Simulation summary

According to HSE06, Cu7Sn3 in C2/m (on the lattice of Ni7Sn3) has a calculated band gap of 0.00 eV.

At the r2SCAN+D3(BJ) level, VMo3S7Te in P3m1, #156 (on the lattice of TaMo3S7Te) shows a magnetic moment of 0.08 μB per atom.

According to HSE06, CaIrO3-type MgGeO3 (at 8 GPa) has a volume of 8.7 Å³ per atom. As measured, MgGeO3 (C2/c) at ambient pressure has a volume of 10.88 Å³/atom (293 K, diffraction).

At the PBEsol level, Fe2PtAu3Ir2 in Pmmm, #47 (-0.8% biaxial strain in the (010) plane) shows a lattice constant a of 3.899 Å, a lattice constant b of 3.972 Å, a lattice constant c of 7.614 Å, a density of 18.05 g/cm³, a mean distance to the nearest neighbour of 2.712 Å and a shortest distance from Au to its first shell of neighbours of 2.711 Å.

According to WC, LaSiNbO6 in P-31c, #163 has an electron effective mass of 1.33 electron masses.

According to PBEsol, Sr3Ta2TiO9 in P-3m1, #164 (-2.4% uniaxial strain along [11-20]) has a volume of 12.5 Å³ per atom.

At the PBEsol level, CrGeAl2 in I4/mmm, #139 (at 20 GPa) shows a lattice constant a of 3.584 Å, a lattice constant c of 7.785 Å, a density of 5.931 g/cm³, a mean distance to the nearest neighbour of 2.534 Å, a shortest distance from Al to its first shell of neighbours of 2.534 Å and a longest distance from Al to its first shell of neighbours of 2.646 Å.

According to PBEsol+SOC, Sr3NiO4 in Pm-3m, #221 (on the lattice of Sr3PbO4) has a magnetic moment of 0.25 μB per atom.

At the r2SCAN level, Mg2CdY3Cu3 in Amm2 (-0.75% biaxial strain in the (001) plane) shows a longest distance from Y to its first shell of neighbours of 3.358 Å and a strain normal to the (001) plane of 0.735 %.

At the rVV10 level, Ca2NiO3Br in P4/nmm shows a volume of 15.2 Å³ per atom.

According to PBEsol, Ba4Zr3O10 in I4/mmm, #139 has a volume of 15.4 Å³ per atom.

According to PBEsol, Hf3Rh in Cmcm (on the lattice of Ti3Rh) has an elastic Debye temperature of 299.9 K.

According to PET-OMat-S (machine-learned potential), Sr2Hg2InGa5 in C2, #5 has a lowest optical phonon at the zone centre (negative if imaginary) of 28.31 cm⁻¹.

At the PBEsol+DMFT level, SnMo3Se6Te2 in P3m1, #156 (at 4.5 GPa) shows a largest lasting moment of a d shell in the paramagnet of 0.239 μB, a largest instantaneous moment of a d shell of 1.837 μB and a mass enhancement of the quasiparticles of 1.101.

At the PET-MAD-S 1.6 (machine-learned potential) level, Sr2AuZn in P21/m (+1.5% biaxial strain in the (001) plane) shows a volume of 30.6 Å³ per atom.

According to PBEsol, FeNbF6 in Fm-3m, #225 (at 6 GPa) has a volume of 15.1 Å³ per atom. Experiment gives FeNbF6 (R-3) at ambient pressure a volume of 14.85 Å³/atom (diffraction).

According to HSE06, CuAlSSe in P1, #1 (P1 order with 58% unlike pairs) has an energy relative to the I212121 order of -0.035 meV/atom.

At the HSE06 level, BeZn2SSe2 in Imm2 shows a formation energy of -0.90 eV per atom.

At the PET-MAD-S 1.6 (machine-learned potential) level, Ti7AlN2 in Fm-3m, #225 shows a shear modulus (Hill average) of 58.81 GPa, a Young's modulus (Hill average) of 156.6 GPa, an elastic constant C11 of 218.4 GPa, an elastic constant C12 of 122.3 GPa, an elastic constant C44 of 67.30 GPa and a Poisson's ratio (Hill average) of 0.331.

According to LDA, Pb2ScBiO6 in Fm-3m, #225 (remark: doubtful) has a hole mass (harmonic mean over directions) of 1.471 m_e.

According to PET-OMat-S (machine-learned potential), Li2CdSiTe4 in I-42m, #121 (-2.25% uniaxial strain along [001]) has an energy relative to the unstrained cell of 1.324 meV/atom and a uniaxial stress, positive in tension of -0.588 GPa.

At the r2SCAN level, Nb4O5 in I4/m, #87 shows a density of states within about 0.2 eV of the Fermi level of 0.344 states/eV per atom.

At the LDA level, Ca2In in Pnma, #62 shows a formation energy of -0.45 eV per atom.

According to TM, Mn2SSe in I41/amd, #141 (remark: not the ground state) has a calculated band gap of 0.00 eV.